First-principles data

BaBi2MgO6 [R3] / HSE06 / calculated band gap: 2.78 eV
KLiPo [P4/nmm] / HSE06 / calculated E_g^dir: 2.32 eV
InBi [P4/nmm] / r2SCAN+rVV10 / spectral width of the hyperbolic region: 0.00 eV / CIE 1976 a,b chroma: 10 / CIELAB lightness: 88 / CIELAB a*: -1 / b* color value (+ yellow, − blue): 10 / lowest plasma energy ħω_p over all polarisations: 2.92 eV
BAsO3 [P2_13] / r2SCAN (remark: without LO-TO splitting) / highest-frequency Γ mode without LO–TO splitting: 1396 cm-1
Na2BaZn [P4mm] / PBEsol / density: 3.03 g/cc / D(E_F): 0.31 per eV per atom
MoSe2 [P31m] / HSE06, on the structure from r2SCAN+rVV10, of the electrons alone, at long wavelengths / n_HSE06: 4.020 / HSE06 birefringence: 1.766; vs measured: MoSe2 (2H, P63/mmc): refractive index = 4.93 (at 590 nm, Kramers-Kronig reflectivity); MoSe2 (layered, uniaxial, P63/mmc): size of the birefringence = 1.44 (at 1550 nm, optically negative, spectroscopic ellipsometry)
monoclinic Li3InCl6 [C2/m] / r2SCAN+rVV10 / V/N: 20.5 Å3/atom
LiTaMnAs [F-43m] / r2SCAN / magnetization M: 0.00 μB per atom
YBiMoO6 [Pca2_1] / HSE06 / calculated E_g^dir: 3.67 eV / calculated fundamental gap including spin–orbit effects: 3.56 eV
ordered Ga0.5Al0.5S [P3m1], temperature: 300, bands: hse06, carriers: holes, doping: 19 / phonons at Γ and the response to a field (r2SCAN+rVV10) / relative permittivity ε_r (static, AMSET input): 7.6 / effective PO phonon energy ħω_PO: 49 meV
CaHf2N3 [P63/mmc] / PBEsol / ΔH_f: -1.67 eV per atom
MoInSi2 [P4/mmm] / r2SCAN+rVV10 / largest principal value of the plasma frequency tensor: 3.83 eV / ħω_p,max − ħω_p,min: 2.64 eV